First-principles data

NiC2N2SeS (Cm, #8) by BEEF-vdW => average volume per atom 18.3 Å³/atom
scheelite VScO4, under biaxial strain of -1.5% in the (001) plane by DFT (r2SCAN) => average volume per atom 10.3 Å³/atom; vs experiment: unstrained VScO4 (I41/amd): volume 11.79 Å³/atom (296 K, diffraction)
TaMoSi (Ima2) by DFT (r2SCAN) => average volume per atom 15.2 Å³/atom
Ge5Si3 (Amm2, #38) by hybrid DFT (HSE06) => average volume per atom 21.8 Å³/atom
ZnRb2Cl4 (I4/mmm, #139) by PET-MAD-S 1.6 (machine-learned potential) => average volume per atom 28.3 Å³/atom; vs experiment: ZnRb2Cl4 (Pnma): volume 30.66 Å³/atom (diffraction)
Cd3ZnSe2Te2 (Amm2) by r²SCAN+rVV10 => average volume per atom 29.8 Å³/atom
AlY3Se2 (C2/m, #12) by PET-MAD-S 1.6 (machine-learned potential) => average volume per atom 25.7 Å³/atom
CdPbSe2 (P4/mmm) by DFT (r2SCAN) => average volume per atom 26.3 Å³/atom